At the GGA-PBEsol level, MnIr2 in C2/m (remark: not the ground state; doubtful) shows a lowest optical phonon at the zone centre (negative if imaginary) of 113.1 cm⁻¹.
At the SevenNet-l3i5+D3(BJ) (machine-learned potential) level, PbSiO3 in Pm-3m shows an energy of formation of -1.9 eV/atom. Measurements on PbSiO3 (alamosite, P2/c) find a formation enthalpy of -273.83 kcal/mol.
At the HSE level, In3GaAl6As6Sb4 in C2 shows a lattice constant a of 5.999 Å, a lattice constant b of 29.99 Å, a lattice constant c of 5.999 Å, a density of 4.654 g/cm³, a mean distance to the nearest neighbour of 2.560 Å and a β of the conventional cell of 90.00 °.
According to PET-MAD-S 1.6 (machine-learned potential), sulvanite (Cu3VS4) has an energy of formation of -0.7 eV/atom.
According to GGA-PBEsol, Co4RhVS8 in R3m (remark: doubtful: the average over energy may be far from the value at the Fermi level itself, and can even change the other way) has a density of states within about 0.4 eV of the Fermi level of 0.654 states/eV per atom.
At the WC level, BaYSb in #139 (in the unit cell of BaYBi) shows a density of states within about 0.2 eV of the Fermi level of 1.305 states/eV per atom.
At the optB88-vdW level, N-niobia (under biaxial strain of -3.6% in the (001) plane) shows a volume of 13 Å³/atom. Experimentally, unstrained Nb2O5 (C2/c) has a volume of 11.91 Å³/atom (diffraction).
At the GGA-PBEsol level, plutonium dodecaboride (PuB12) in #225 (uniaxial strain ∥ [001]: +1%) shows a density of states within about 0.4 eV of the Fermi level of 0.261 states/eV per atom, a spin polarisation near the Fermi level of 31.15 %, a largest spin moment on one atom of 3.994 μB, an energy relative to the unstrained cell of 1.075 meV/atom and a uniaxial stress, positive in tension of 4.248 GPa.
According to r²SCAN, Cr6GaGe in #200 (under biaxial strain of -1.2% in the (001) plane) has a density of 8.188 g/cm³, a mean distance to the nearest neighbour of 2.312 Å, a shortest distance from Ge to its first shell of neighbours of 2.511 Å, a longest distance from Ge to its first shell of neighbours of 2.543 Å and a strain normal to the (001) plane of 0.773 %.
According to HISS, NiO2 in I41/amd (remark: doubtful) has a calculated smallest direct gap of 0.520 eV.
According to MACE-MPA-0 (machine-learned potential), RhCo3Al4 in #123 (uniaxial strain ∥ [001]: +0.75%) has a volume of 12 Å³/atom.
According to rev-vdW-DF2, HfNbS3Te in P3m1 (+1.5% uniaxial strain along [1-100]) has a calculated band gap of 0.0 eV.